Calculated properties

With optB86b-vdW, we obtain for ZrCo6Ge6 (P6/mmm, #191) (remark: doubtful: it includes the strain energy of another functional's geometry) an enthalpy of formation of -0.4 eV per atom. With r2SCAN meta-GGA, we obtain for BaRhSi (P213) (-2% biaxial strain in the (110) plane) a volume per atom of 24 A^3/atom. Calculations on hcp Fe (P63/mmc) (spins parallel) with DFT (PBEsol) yield a computed band-gap energy of 0.0 eV. Experimentally, Fe (Im-3m) has a band gap of 0 eV (a metal, no gap). Calculations on Hf2Zr2C2SeS (P3m1, #156) (P3m1 order with 37% unlike pairs) with r2SCAN meta-GGA yield a volume per atom of 16 A^3/atom. With r²SCAN-L, we obtain for Pd3TeSSe4 (P3m1) a computed band-gap energy of 0.0 eV. Calculations on Fe6GaCd (P4/mmm, #123) (on the lattice of Fe6GaIn) with optB86b-vdW yield a N(E) within ~0.2 eV of E_F of 0.681 states/eV per atom, a spin polarization near E_F of -57.53 % and a maximum site-projected spin moment of 2.541 μ_B. With HSE06+D3(BJ), we obtain for TaW3Se7Te (P3m1, #156) a N(E) within ~0.4 eV of E_F of 0.196 states/eV per atom. Calculations on Cu6Sn (R-3m) (on the lattice of Cu6Ge) with DFT (PBEsol) yield a N(E) within ~0.2 eV of E_F of 0.277 states/eV per atom. With MACE-MPA-0 (machine-learned potential), we obtain for Cu2RhCo4Ni (P4/mmm) (remark: without LO-TO splitting) a highest phonon wavenumber at q = 0 (without LO–TO splitting) of 234 cm⁻¹. With DFT (PBEsol), we obtain for Ir5CoAl4 (P4/mmm, #123) (+1% biaxial strain in the (001) plane, other dimensions held) an E_strained − E_unstrained of 4.347 meV/atom and an average of the two in-plane principal stresses (tension taken as positive) of 5.317 GPa. Calculations on Zr2Sn (P63/mmc, #194) with DFT-LDA yield a N(E) within ~0.2 eV of E_F of 0.498 states/eV per atom. Calculations on Rb3N (Pm-3m, #221) with DFT-LDA yield a volume per atom of 46 A^3/atom. With r²SCAN-L, we obtain for Mg3AuAg2 (P4/mmm, #123) a N(E) within ~0.2 eV of E_F of 0.296 states/eV per atom. With r²SCAN+D3(BJ), we obtain for CH8N4O4S (P-1, #2) (at 0.5 GPa) (remark: doubtful) an electron band mass of 5.56 m_e. Calculations on HfSn3S7Se (R3m, #160) with HSE06 hybrid DFT yield a computed E_g^dir of 1.567 eV. With r²SCAN+D3(BJ), we obtain for MgSn3O4 (I4mm, #107) (+3.6% shear strain between [110] and [001]) an electron band mass of 0.47 m_e. With PBEsol+DMFT, we obtain for Zr2PdLi3Al2 (P3m1, #156) a computed band-gap energy of 0.0 eV. Calculations on Mg2Y3 (P4/mmm, #123) (at 6 GPa) with DFT (PBEsol) (remark: doubtful) yield an index of refraction n for 589 nm light of 2.959 and an index of refraction n for 193 nm light of 1.171. Calculations on C7H5BrSe2 (P21, #4) with HSE06+D3(BJ) yield a computed band-gap energy of 1.7 eV. With rev-vdW-DF2, we obtain for Hf2NbS3Te3 (P3m1) (-2% biaxial strain in the (0001) plane) a volume per atom of 24 A^3/atom. With DFT (PBEsol), we obtain for Ni6CuAgGa4 (I4/mmm, #139) a N(E) within ~0.4 eV of E_F of 0.506 states/eV per atom. Calculations on ZnAl2O4 spinel (+4.5% shear strain between [001] and [110]) with MACE-MPA-0 (machine-learned potential) yield an E_strained − E_unstrained of 8.165 meV/atom and a shearing stress (τ) of 5.961 GPa. Calculations on RuCo3Si8 (Cmmm, #65) with r2SCAN meta-GGA yield a lattice parameter along the a axis of 7.573 Å, a unit-cell parameter b of 10.98 Å, a c lattice constant of 3.778 Å, a mass per unit volume of 5.312 g/cm3, a mean NN distance of 2.306 Å and a shortest bond length from Ru to its first coordination sphere of 2.412 Å. Calculations on Co2Al5 (P63/mmc, #194) with DFT (PBEsol) yield a N(E) within ~0.4 eV of E_F of 0.285 states/eV per atom.